DFT results

DFT-LDA predicts that La4O (space group Pm-3m, No. 221) ((110)-plane biaxial strain: -2.4%) has a density of states N(E) averaged over approximately E_F ± 0.2 eV of 0.932 states/eV per atom, an E(ε) − E(0) of 10.89 meV/atom and a mean in-plane stress σ_∥ (positive = tensile) of -2.808 GPa.
r²SCAN gives AuPd (space group Pmmn, No. 59) (remark: doubtful: the average over energy may be far from the value at the Fermi level itself, and can even change the other way) a density of states N(E) averaged over approximately E_F ± 0.2 eV of 0.845 states/eV per atom and a mean magnitude of the group velocity on the Fermi surface of 3.466 10⁵ m/s.
r2SCAN+SOC gives ZrMo3CN3 (space group P3m1) a density of states N(E) averaged over approximately E_F ± 0.2 eV of 0.369 states/eV per atom.
r2SCAN+D3(BJ)-ATM predicts that Ca2ZnCd3Ga2Al2 (space group C2) (remark: doubtful: it includes the strain energy of another functional's geometry) has a heat of formation of -0.31 eV/atom.
MACE-MPA-0 (machine-learned potential) gives Sn4Ge (space group I4/m, No. 87) (remark: doubtful: the cells may differ in a second way, such as a distortion that only some of them made, so their differences needn't come from the stated change) an ω_max(Γ) of the simulation cell of 105.1 1/cm.
GGA-PBEsol gives CsRbLi4Bi2 (space group Pmm2) an average volume per atom of 31.4 A^3/atom.
r²SCAN predicts that SrCaAuP (space group F-43m) (remark: without LO-TO splitting) has an ω_max(Γ) of 163 1/cm.
Experimentally, MgGeN2 (Pna21) has a band gap of 4.28 eV (film, optical transmittance). GGA-PBEsol gives MgGeN2 (space group R3m, No. 160) a theoretical lowest direct bandgap of 0.210 eV.
PET-OMat-S (machine-learned potential) predicts that LaInAl (space group P63/mmc) has a heat of formation of -0.47 eV/atom.
r²SCAN predicts that MgCdS2 (space group P-4m2, No. 115) ((001)-plane biaxial strain: -3.6%) has an E(ε) − E(0) of 11.02 meV/atom and a mean in-plane stress σ_∥ (positive = tensile) of -2.068 GPa.
PBEsol+DMFT gives MgTaRh2 (space group P4/mmm, No. 123) a maximum long-time d-shell magnetic moment in the paramagnetic phase of 0.053 Bohr magnetons, a maximum instantaneous local moment of a d shell of 1.157 Bohr magnetons and a quasiparticle mass enhancement factor m*/m_b of 1.056.
HSE predicts that Al4N2PSb (space group Cm, No. 8) has a density of states N(E) averaged over approximately E_F ± 0.2 eV of 0.163 states/eV per atom.
DFT-LDA gives Pb4SnTe5 (space group Immm, No. 71) (remark: without LO-TO splitting) an ω_max(Γ) of 117 1/cm.
GGA-PBEsol gives Ga2Al3P5 (space group C2, No. 5) an incompressibility of 86 GPa.
HSE gives LuSi2TaO8 (space group I-4m2, No. 119) (remark: doubtful: it includes the strain energy of another functional's geometry) a heat of formation of -3.08 eV/atom.
r²SCAN predicts that MgSnN2 (space group P3m1, No. 156) has an incompressibility of 129 GPa.
HSE gives SrIn2Se4 (space group I422, No. 97) a theoretical band gap E_g of 2.63 eV.
PET-MAD-S 1.6 (machine-learned potential) gives In2AlN3 (space group P-3m1, No. 164) ((0001)-plane biaxial strain: +1.6%) an E(ε) − E(0) of 8.407 meV/atom and a mean in-plane stress σ_∥ (positive = tensile) of 7.334 GPa.
r²SCAN predicts that WNi2Al (space group P4/mmm) has an in-plane ρλ product of 5.745 10⁻¹⁶ Ω m² and a ρ × λ parallel to the c axis of 9.808 10⁻¹⁶ Ω m².
r2SCAN+D3(BJ) predicts that Au2BrI (space group P-421m) (at 2 GPa) (remark: without LO-TO splitting) has an ω_max(Γ) of 237 1/cm.
GGA-PBEsol gives Cs2Na2OAt2 (space group I4/mmm) an average volume per atom of 35.9 A^3/atom.
HISS gives Pt3Cd (space group Pm-3m) (remark: doubtful: differences from other cells or methods may come from unequal k-meshes, smearings or other settings; without LO-TO splitting) an ω_max(Γ) of 195 1/cm.
DD-r2SCANH predicts that Ga2Sc2AlN5 (space group R3m, No. 160) (P = 3 GPa) has a theoretical band gap E_g of 1.98 eV.
DFT-LDA gives MoWO6 (space group P-1, No. 2) a hole effective mass m_h* harmonically averaged over directions of 2.564 m_0.
GGA-PBEsol predicts that Pt4TiGa3Ge4 (space group P-43m, No. 215) has an average volume per atom of 17.6 A^3/atom.
r²SCAN predicts that NbRhBi (space group F-43m, No. 216) has an electron spin polarization in an energy window around E_F of 69.83 %, an ω_max(Γ) of the simulation cell of 186.5 1/cm and a largest atomic spin magnetic moment of 0.834 Bohr magnetons.
HSE predicts that Sr2CuSn3 (space group Cm, No. 8) has a lowest optical phonon frequency at Γ (imaginary shown as negative) of 48.02 1/cm.
HSE gives CdSnSb2 (space group I-42d) a theoretical lowest direct bandgap of 0.190 eV.
In the lab, RuO2 (P42/mnm) shows a plasma energy of 5.22 eV (Drude term of Drude-Lorentz fit, bulk) and a plasma energy of 3.16 eV (in the basal plane, reflectivity). r²SCAN gives rutile-type RuO2 a density of states N(E) averaged over approximately E_F ± 0.4 eV of 0.603 states/eV per atom, a directionally averaged bare plasma frequency of 3.448 eV, an in-plane Drude plasma frequency of 3.500 eV, a ħω_p,c of 3.340 eV, a (ρλ)_avg over directions of 13.99 10⁻¹⁶ Ω m² and an in-plane ρλ product of 13.63 10⁻¹⁶ Ω m².
GGA-PBEsol predicts that Ta2Nb2MoP5 (space group P-6m2, No. 187) (remark: without LO-TO splitting) has an ω_max(Γ) of 426 1/cm.
r2SCAN+D3(BJ) predicts that LiSnBi (space group R-3m, No. 166) has a theoretical band gap E_g of 0.00 eV.
HSE gives Rh2PtGa (space group P4/mmm, No. 123) a lowest optical phonon frequency at Γ (imaginary shown as negative) of 111.8 1/cm.